Compound; Symmetry; Case; Theory; Remark; Calculated energy gap [eV]; experimental value
samarium orthoaluminate (SmAlO3); Pnma, no. 62; -; DD-r2SCANH; 4f levels left out; 7.3; -
Na2BaPb2TeSe3; R3m, no. 160; -; HSE06 with spin-orbit coupling; -; 1.2; -
CaPbW2O8; I-4, no. 82; -; HSE06; -; 4.6; -
NaLi2Mg6Ga3Te12; Pmn2_1, no. 31; -; HSE06; -; 2.7; -
TiNb3In10; Amm2, no. 38; -; r2SCAN; -; 0.0; -
In8W7Se15S7; P-3, no. 147; -; HSE06; -; 0.7; -
Ti16Ni48C; P3m1; no spin; r2SCAN; -; 0.0; -
Li15FeO7N; Cm; -; HSE06; -; 3.9; -
Ca7CdO8; P4/mmm; -; HSE06; -; 3.7; -
Li7CuF8; Fm-3m, no. 225; -; HSE06; -; 4.6; -
Lu3TiV7PO24; P1, no. 1; -; HSE06; -; 2.6; -
PbMgTeO6; P321; -; HSE06; -; 2.7; -
Ba3Mg4Ru2; I4/mcm, no. 140; -; HSE06; -; 0.0; -
CuBe2AlS4; Pc, no. 7; -; HSE06; -; 4.0; -
Sc6Nb3C8; P-1, no. 2; -; r2SCAN; -; 0.0; -
Sr2FeTiO6; Fm-3m, no. 225; -; HSE06; -; 0.0; -
GaOF; Pmmn, no. 59; -; HSE06; -; 5.1; -
BaGaAlSe4; I222, no. 23; -; HSEsol; -; 3.4; -
Zn3IO5F3; Cmmm, no. 65; -; DD-r2SCANH with spin-orbit coupling; -; 3.9; -
MgSc2O4; Cmcm, no. 63; -; r2SCAN; -; 3.4; -
Ba2GaZrO5F; P4mm, no. 99; -; HSE06; -; 4.0; -
SrLaInS4; P2_1, no. 4; -; HSE06; -; 2.9; -
orthorhombic nickel diselenide; -; -; HSE06; -; 1.6; -
K3Mo4Tc2Sb3Se3; Amm2, no. 38; -; r2SCAN+rVV10; -; 0.3; -
Mg3Co3(AsO4)4; P21/c; -; r2SCAN+U; -; 3.1; -
Na2Ga2SiSe6; I4/mcm, no. 140; -; HSE06; -; 2.6; -
CaZn4O5; Cmc21; -; HSE06; -; 3.0; -
double perovskite Ba2MgMoO6; -; -; DD-r2SCANH with spin-orbit coupling; -; 4.2; band gap = 2.7 eV (powder, diffuse reflectance)
Zn2PtO4; Cm, no. 8; -; HSE06; -; 2.9; -
CuRhZrS4; P4_122, no. 91; -; HSE06; -; 1.6; -
Sr2PrSbO6; P2_1/c, no. 14; -; r2SCAN; 4f levels left out; 4.4; -
Nb5Bi2; I4/mmm, no. 139; -; r2SCAN; -; 0.0; -